Calculated properties

Within PBEsol, ordered PbSe0.4Te0.6 [No. 12] ((001) in-plane biaxial strain of -1%) is found to have a cell length a of 13.95 Å, a cell length b of 6.264 Å, a c lattice constant of 9.987 Å, a mass density of 8.445 g/cm³, a nearest-neighbor distance averaged over all atoms of 3.072 Å and a shortest Te–neighbor distance in the first coordination shell of 3.132 Å.
Measurements on unstrained GaSe (P63/mmc) find a volume of 24.13 Å³/atom (diffraction). γ-gallium monoselenide [No. 160] ((0001) in-plane biaxial strain of -3%) was studied in LDA, where its atomic volume equals 22.8 Å3/atom.